Calculated properties

Calculations on a neutral K vacancy defect in K2CaC2O6 (space group C2/m) (cell size N_atoms = 33) with optB86b-vdW (remark: doubtful: the moment doesn't fit the electron count, so bands are partly filled on this k-mesh) yield a total spin moment m_s of the cell of 0.777 μ_B and a maximum local spin moment of 0.059 μ_B. Calculations on CdAlInTe4 (space group I-4) with DFT (r2SCAN) (remark: doubtful) yield a conduction-band effective mass of 0.18 m_0. With revPBE, we obtain for a two-dimensional structure of W2MoS5Se (remark: doubtful) an E_vac − E_CBM of 4.04 eV. Calculations on Ga replacing Si in MnP-type NiSi (space group Pnma) (1 out of 16) with DFT (r2SCAN) yield an energy of substitution of 0.19 eV. Calculations on Cu2SeBr(11-20) (space group R3m) (7.7 Å thick film) with DFT (PBEsol) yield an avg. NN distance r_NN of 2.298 Å, a slab thickness d between the centres of the outermost atoms of 6.131 Å and a shortest interatomic distance of 2.265 Å. With DFT (PBEsol), we obtain for the (0001) surface of CoNi2 (space group P-3m1) (18.0 Å film) a surface formation energy of 2.22 J/m^2. Calculations on Ti5Ga4 (space group P63/mcm) with DFT (PBEsol) yield an electronic density of states near the Fermi level (within about 0.4 eV) of 1.051 states/eV per atom. Calculations on the (11-20) surface of AlCu2InO4 (space group P-3m1) (7.8 Å film) with DFT (r2SCAN) yield a surface formation energy of 0.91 J/m^2. Calculations on VOBr (space group Pmmn) with DFT-LDA (remark: doubtful: it includes the strain energy of another functional's geometry) yield an E_form of -1.92 eV/atom. With DFT (r2SCAN), we obtain for ordered Si0.5Ge0.25Sn0.25 (space group P3m1) a volume of 24.2 Å³ per atom. With DFT (r2SCAN), we obtain for MgY (space group P-6m2) an electronic density of states near the Fermi level (within about 0.4 eV) of 1.087 states/eV per atom. With PBE+D3(BJ), we obtain for a two-dimensional structure of ordered Hf0.25Zr0.75Se2 (space group P-3m1) (3 layers thick) (remark: doubtful: the gap is so narrow that the bands may be inverted) a hole conductivity effective mass (directional harmonic mean) of 0.177 m_0. Calculations on In replacing Si (site 4 of 5) in SnSi5 (space group P-3m1) (1 out of 30) with DFT (r2SCAN) yield an energy of substitution of 0.75 eV. With DFT (PBE), we obtain for ordered Ta0.5Nb0.5N (space group P-6m2) (remark: doubtful: it includes the strain energy of another functional's geometry) an E_form of -1.10 eV/atom. With SCAN, we obtain for the (11-20) surface of KO3Br (space group R3m) (9.1 Å film) a valence band maximum below the vacuum level of 6.89 eV. Calculations on MnIrB4(1 1 0) (space group Pmm2) (7.3 Å thick film) with DFT (PBE) (remark: doubtful) yield an avg. NN distance r_NN of 1.847 Å, a slab thickness d between the centres of the outermost atoms of 5.544 Å and a shortest interatomic distance of 1.676 Å. With DFT (PBEsol), we obtain for AuCd (space group R-3m) an E_form of -0.10 eV/atom. In the lab, AuCd (Pm-3m) shows a formation enthalpy of -37.8 kJ/mol, or -0.196 eV/atom. With DFT (r2SCAN), we obtain for a neutral Zn vacancy defect (next to 3 Pd and 9 Zn) in PdZn3 (space group P-6m2) (cell size N_atoms = 36) an avg. 1NN radial relaxation around the defect (+ outward, − inward) of -0.047 Å and a largest displacement of a host atom of 0.071 Å. With DFT (PBE), we obtain for the (010) surface of BaPSe3 (space group P21/c) (8.1 Å film) an E_vac − E_CBM of 4.17 eV. With revPBE, we obtain for ordered Hf0.5Zr0.5Cl4 (space group P2) (remark: doubtful: it includes the strain energy of another functional's geometry) an E_form of -1.76 eV/atom. With GLLB-SC, we obtain for a two-dimensional structure of rhombohedral WS2 (2 layers thick) a hole conductivity effective mass (directional harmonic mean) of 1.005 m_0. Calculations on Co2PtAl(1 1 0) (space group Pmmm) (6.4 Å thick film) with PET-OMat-S (machine-learned potential) yield a surface formation energy of 1.48 J/m^2. Calculations on the (101) surface of CuAl2-type Ta2Ni (space group I4/mcm) (3.8 Å film) with DFT (PBE) yield an electronic density of states near the Fermi level (within about 0.2 eV) of 1.262 states/eV per atom. With DFT (PBEsol), we obtain for AgHf2N3(11-20) (space group R-3m) (6.5 Å thick film) a valence band maximum below the vacuum level of 4.43 eV. Calculations on ordered Mg0.5Zn0.5O (space group Pm) with DFT (r2SCAN) yield a volume of 11.8 Å³ per atom. Calculations on ZrPdNi2Si4 (space group Pm) with DFT (PBEsol) yield a volume of 14.0 Å³ per atom. With SevenNet-l3i5 (machine-learned potential), we obtain for orthorhombic PtSi a volume of 15.4 Å³ per atom. As measured, it has a volume of 14.79 Å³/atom (diffraction). Calculations on a slab model of the (100) surface of SnSb (thickness of about 15 Å, with substitution of the outermost Sn by Si) with DFT (PBEsol) yield an avg. NN distance r_NN of 2.885 Å, a z_max − z_min of the atomic positions of 11.70 Å and a distance from a substituted site to the nearest host atom in the film of 2.725 Å. Calculations on a two-dimensional structure of HfNCl (space group Pmmn) (2 layers thick) with r²SCAN+rVV10 yield an E_vac − E_CBM of 3.84 eV. Calculations on Bi replacing Sn (site 2 of 2) in TiSn2NbS8 (space group P3m1) (1 out of 6) with MACE-MPA-0 (machine-learned potential) (remark: doubtful: it includes the strain energy of another functional's geometry) yield an energy of substitution of 1.30 eV. Calculations on a neutral Ge vacancy defect (next to 4 Ge) in ordered Sn0.25Ge0.75 (space group P63mc) (32-atom host supercell, Sn-rich regime) with SevenNet-0 (machine-learned potential) yield a defect formation enthalpy ΔH_f of 0.69 eV. Calculations on GaSe (space group P-6m2) with GLLB-SC yield a calculated minimum vertical band gap of 1.464 eV. Experiment gives it a smallest direct gap of 2.02 eV (2H epsilon layered hexagonal, 300 K, optical absorption).